Calculated properties

NbCl₃Br (C2/m, #12); HSE06+D3; bulk modulus: 13 GPa
ordered Sr₀.₅Ca₁.₅SCl₂ (Pm, #6); rVV10; bulk modulus: 26 GPa
La2PtSe (R-3m); PET-OMAD-S (machine-learned potential); bulk modulus: 72 GPa
ordered PbSbO₂I₀.₅Cl₀.₅ (Amm2, #38); HSE06; bulk modulus: 34 GPa
Ag3AuSn4Sb4 (P-43m); AM05; bulk modulus: 66 GPa
TiMoW₄PtAl (Pm, #6); r2SCAN; bulk modulus: 259 GPa
Ti₂Ni₂CuAl₅ (P4/mbm, #127); MACE-MPA-0 (machine-learned potential); bulk modulus: 137 GPa
HfPd₆Zn₅ (Cmmm, #65); PBEsol; bulk modulus: 167 GPa
Cu₂Ni₅ (C2/m, #12); MACE-MPA-0 (machine-learned potential); bulk modulus: 175 GPa
Ca₂LaYAl₄Si₄ (C2/m, #12); PBEsol; bulk modulus: 70 GPa
YZrN2 (R-3m); PBEsol; bulk modulus: 220 GPa
MgTa₂O₆ (magnesium ditantalate) (C2/m, #12); PET-OMAD-S (machine-learned potential); bulk modulus: 114 GPa; vs lab value: MgTa2O6 (P42/mnm): bulk modulus 205.8 GPa (powder, high-pressure synchrotron X-ray diffraction)
ordered Sn₂CdTe₂.₅S₀.₅ (Cmmm, #65); PET-OMat-S (machine-learned potential); bulk modulus: 33 GPa
Pb₂CdTe₃ (Immm, #71); PET-MAD-S 1.6 (machine-learned potential); bulk modulus: 41 GPa
BaIn₆Al₂ (P4/mmm, #123); HSE06; bulk modulus: 39 GPa
BeCd₄Se₅ (I4̄, #82); r2SCAN; bulk modulus: 57 GPa
CuZn₂Al (Pmmn, #59); MACE-MPA-0 (machine-learned potential); bulk modulus: 84 GPa
TeP₂O₆Cl₂ (P3̄, #147); SevenNet-0+D3(BJ) (machine-learned potential); bulk modulus: 9 GPa
ScTe₄ (P4/mcc, #124); PBEsol; bulk modulus: 29 GPa
FePt₈ (I4/mmm, #139); PBEsol; bulk modulus: 277 GPa
Ca₄Cu (P4̄2₁c, #114); SevenNet-l3i5 (machine-learned potential); bulk modulus: 21 GPa
CrCo₂ (Cmcm, #63); PET-OMat-S (machine-learned potential); bulk modulus: 215 GPa
SrCaAg (I4mm); PET-OMat-S (machine-learned potential); bulk modulus: 22 GPa
Cr₄AlGeC₂ (P6̄m2, #187); SevenNet-l3i5 (machine-learned potential); bulk modulus: 148 GPa